DFT results

Crystal, Symmetry, Case, measured, Functional, Remark, Result
Al1 As2 Ga2 N1, Cm, -, -, DFT (r2SCAN), -, avg. NN distance at the N site (4 neighbors) 2.027 Å
Ge3 Si4 Sn1, Cm, "biaxial ε∥ = -2%, (001) plane", -, hybrid DFT (HSE06), -, "ΔE vs. the undeformed cell 8.507 meV atom⁻¹; average in-plane normal stress (+ tensile, − compressive) -2.980 GPa"
NaS (disodium disulfide), P-1, -, -, G0W0+BSE, -, Eb^exc of the direct-exciton ground state 1.347 eV; photon energy of the first optically allowed exciton resonance 3.111 eV; refractive index n at 589 nm with electron-hole interaction 1.911
Al1 La2 Y1, I-4m2, -, -, DFT (PBEsol), -, lowest optical phonon frequency at Γ (imaginary shown as negative) 15.27 cm-1
Ge1 Pt1 Sr1 Zn2, I4mm, -, -, SG4, -, mean density of states in a window of roughly ±0.2 eV centred on EF 0.393 states/eV per atom
Ag4 Au1 In1, P3m1, -, -, PET-OMAD-S (machine-learned potential), -, lowest optical phonon frequency at Γ (imaginary shown as negative) 33.42 cm-1
Be1 S4 Zn3, P-43m, uniaxially strained by -0.8% along [001], -, DFT (PBEsol), -, average volume per atom 18 A^3/atom
Ga1 Ir2 Mn1, P4/mmm, -, -, r2SCAN+SOC, -, mean density of states in a window of roughly ±0.2 eV centred on EF 0.547 states/eV per atom; maximum atom-resolved spin moment 3.846 μB; max. abs. orbital moment on a single atom 0.044 μB
Ce4 Ge3 Mn4 Si1, I4mm, -, -, SG4, -, average volume per atom 18 A^3/atom
Al1 W1, Pm-3m, -, -, hybrid DFT (HSE06), doubtful: it includes the strain energy of another functional's geometry, ΔE relative to P4/nmm 573.1 meV atom⁻¹
Cu1 In1 S1 Se1, I212121, uniaxially strained by -2.25% along [001], "unstrained Cu1 In1 S1 Se1 (alloy, I-42d): band gap 1.2 eV", hybrid DFT (HSE06), -, theoretical lowest direct band-gap energy E_dir 1.037 eV; ΔE vs. the undeformed cell 1.548 meV atom⁻¹; axial stress under uniaxial loading (tensile positive) -0.936 GPa
Ag4SnSb, P4/mmm, -, -, r2SCAN+SOC, -, average volume per atom 20 A^3/atom